{"formula": "MoTaN", "sg": "P4/nmm", "case": "-0.75% biaxial strain parallel to (110)", "xc": "DFT (PBEsol)", "atomic volume [Å3/atom]": 12, "expt.": "unstrained MoTaN (P4/nmm): volume 12.34 Å³/atom (diffraction)"}